First-principles data

AlCdSbTe [#160] / HSE12 / computed band gap Eg: 2.00 eV
AgPt [#227] / vdW-DF3-opt2 / computed band gap Eg: 0.00 eV
Zr2Pt3SSe9 [Cm] / rMS-RPBEl / computed band gap Eg: 0.64 eV
Nb3WS7Te [#6], (001) plane strained biaxially by +2.4% / LAK / computed band gap Eg: 0.00 eV
Sn3SiS4Se4 [#10], (100) plane strained biaxially by -0.75% / rev-vdW-DF2 / computed band gap Eg: 0.45 eV
rock salt tin arsenide [#225] / HSE06 / computed band gap Eg: 0.00 eV
Y2Pd2Co [Immm], at 15 GPa / r2SCAN / computed band gap Eg: 0.00 eV
Cs3Bi [P63/mmc], on the lattice of Fr3Bi / PBEsol / computed band gap Eg: 0.00 eV; vs experiment: unstrained Cs3Bi (phase not stated): band gap = 0.55 eV
half-Heusler SnPtMg / HSE06 / computed band gap Eg: 0.00 eV
Hg2Cd3SSe4 [R3m], on the lattice of Hg2Zn3SSe4 / PBEsol / computed band gap Eg: 0.00 eV
Ni2GeO4 [Fd-3m], -1.5% uniaxial strain along [110] / vdW-DF2 / computed band gap Eg: 0.70 eV
MgSe2 [#164] / HSE03 / computed band gap Eg: 0.00 eV
BiGaInCoLa [#2], chemically ordered, P-1 / HSE06 / computed band gap Eg: 0.00 eV
AgNpCsS3 [#63], (001) plane strained biaxially by +2.4% / HSE06 (remark: doubtful) / computed band gap Eg: 1.94 eV
p-chloranil (C6Cl4O2), +4.5% biaxial (001) strain at constant perpendicular cell length / rVV10 / computed band gap Eg: 1.38 eV
Xe [P63/mmc], at 2 GPa / DD-r²SCANH / computed band gap Eg: 9.41 eV; vs experiment: Xe (Fm-3m) at ambient pressure: optical gap = 8.37 eV (n=1 exciton in vacuum-ultraviolet absorption)